First-principles data

With r²SCAN+U, we obtain for monoclinic GaV2O4F (C2/m) a formation energy of -2.52 eV/atom.

With HSE06, we obtain for InTa3O8 (Cm) a volume of 13.6 Å³/atom.

With HSE06, we obtain for monoclinic Cu2Al2TeSe3 (C2) an electronic permittivity of 6.63, a lowest optical vibration at Γ of 61 cm⁻¹ and a highest vibration at Γ, with the longitudinal shift of 381 cm⁻¹.

Calculations on (H3O)NO3 (R3c) with BSE on r²SCAN yield a linear dichroism of the N K edge of 21.76 Mb and a depth of the N K edge's first peak under the conduction band by the Bethe-Salpeter equation of 7.0 eV.

With r²SCAN, we obtain for hexagonal calcium aluminum oxide CaAl2O4 (P63mc) a calculated band gap of 2.62 eV.

With r²SCAN+rVV10, we obtain for epsilon-Bi2O3 a magnetic moment of 0.00 μB/atom.

With r²SCAN+rVV10, we obtain for rhombohedral Y2ZnGaGeAsO2 (R3m) a bulk modulus of 97 GPa.

With r²SCAN, we obtain for the (20-21) surface of Zr3S2 (P63/mmc) a surface energy of 1.72 J/m2.

Calculations on orthorhombic cesium bismuth vanadium oxide Cs2BiVO6 (Pnma) (temperature: 300) with PBEsol yield a lattice thermal conductivity along c at 300 K by the Boltzmann equation in PBEsol of 0.31 W/(m K).

Calculations on tetragonal tin sulfide SnS (P41212) with r²SCAN+rVV10 yield a formation energy of -0.51 eV/atom. Measurements on SnS (Pnma) find a formation enthalpy of -100 kJ/mol (298 K).

With r²SCAN, we obtain for orthorhombic magnesium hafnium nitride Mg4HfN4 (Cmcm) a density of 4.76 g/cm³, an energy above competing phases of 118 meV/atom and a cohesive energy of 4.74 eV/atom.

With r²SCAN, we obtain for orthorhombic barium nitride BaN2 (Pbcn) a largest atomic moment of 0.24 μB, a magnetisation of 0.00 T, a size of the spin polarisation at Fermi level of 0.00 % and a lead of parallel spins over the best other order of -26 meV per magnetic atom.

Calculations on orthorhombic SiB4O8 (Pba2) with DD-r²SCANH yield an excess of the least direct gap over the band gap by DD-r2SCANH of 0.24 eV.

With r²SCAN+rVV10, we obtain for monoclinic Sr4Ge3N2 (P21/m) a volume of 23.5 Å³/atom.

With G0W0 from r²SCAN, with spin-orbit coupling where it matters, averaged at 300 K, over all directions, we obtain for trigonal potassium sodium niobium selenide KNaNb2Se4 (P-3m1) (start: r²SCAN, carriers: electrons) a mean electron mass by G0W0 of 0.73 mₑ.

Calculations on ReRu2Al3Ge2 (P4/mmm) with r²SCAN yield a volume of 13.9 Å³/atom.

With phonons at Γ and the response to a field (r²SCAN), we obtain for Zr7I6Br8 (R3) (temperature: 900, bands: hse06, carriers: holes, doping: 19) a static permittivity, as AMSET was given it of 9.8 and a polar phonon's effective energy of 28 meV.

Calculations on orthorhombic beryllium zinc phosphide BeZnP4 (P212121) with r²SCANh yield a magnetic moment of 0.00 μB/atom.

Calculations on rhombohedral scandium zirconium nitride Sc3Zr5N8 (R-3m) with r²SCAN yield a formation energy of -2.04 eV/atom.

With r²SCAN, we obtain for fergusonite YNbO4 (C2/c) an electronic permittivity of 4.47, a lowest optical vibration at Γ of 131 cm⁻¹, a highest vibration at Γ, with the longitudinal shift of 844 cm⁻¹, a lowest polar vibration of 148 cm⁻¹ and a static birefringence of 1.80.

With HSE06, we obtain for trigonal ZnGa3ON3 (P3m1) a calculated band gap of 2.67 eV.

Calculations on tetragonal scandium niobium oxide ScNb3O8 (P-4m2) with r²SCAN yield a shear modulus of 61 GPa and a Young's modulus of 164 GPa.

With HSE06, we obtain for cubic radium tin oxide RaSnO3 (Pm-3m) a formation energy of -2.15 eV/atom.

With r²SCAN+rVV10, we obtain for Sc3SbTe2 (Cmcm) a volume of 25.5 Å³/atom.

With a learned potential, quasi-harmonic to first order, on a structure that the potential relaxed and DFT didn't, we obtain for cubic Lu-Mn-Co compound LuMnCo2 (Fm-3m) a thermal expansion along c at 300 K by a learned potential of 15.4 10⁻⁶/K.

Calculations on rhombohedral HfTi4InGaC3 (R3m) with r²SCAN yield a shear modulus of 119 GPa and a Young's modulus of 283 GPa.

Calculations on half-Heusler TiRhBi(110) surface with r²SCAN yield a surface energy of 1.37 J/m2.

Calculations on Fe3Co3Al4Si2 (Imm2) (spin-orbit: if heavy) with phonons alone in r²SCAN, at 300 K yield a phonon-limited resistivity at 300 K in r2SCAN, with any correction for spin-orbit coupling of 2.61 μΩ cm and a mean free path of electrons at 300 K in r2SCAN, with any correction for spin-orbit coupling of 79.1 nm.

With HSE06, we obtain for tetragonal rubidium tantalum nitride RbTaN2 (I-42d) a calculated least direct gap of 3.47 eV. Experimentally, RbTaN2 (Pbca) has a band gap of 2.5 eV (powder, diffuse reflectance).

Calculations on orthorhombic Fe-Ni-Cu compound Fe2Ni3Cu (Cmmm) with r²SCAN yield a formation energy of -0.02 eV/atom.

Calculations on rhombohedral lanthanum gold bismuth antimonide La3Au3BiSb3 (R3c) (temperature: 300) with Boltzmann equation in r²SCAN yield a mean lattice thermal conductivity at 300 K by the Boltzmann equation in r2SCAN of 1.44 W/(m K), a lattice thermal conductivity in its worst direction at 300 K by the Boltzmann equation in r2SCAN of 1.40 W/(m K), a ratio of the best direction's lattice thermal conductivity to the worst's at 300 K by the Boltzmann equation in r2SCAN of 1.09, a mean width of the phonons, as a share of their frequency, at 300 K by the Boltzmann equation in r2SCAN of 1.62 % and a share of the lattice thermal conductivity that is tunnelling between modes at 300 K by the Boltzmann equation in r2SCAN of 8.83 %.

Calculations on HgCdAs4 (F222) with r²SCAN+rVV10 yield a density of 6.76 g/cm³, an energy above competing phases of 24 meV/atom and a cohesive energy of 2.43 eV/atom.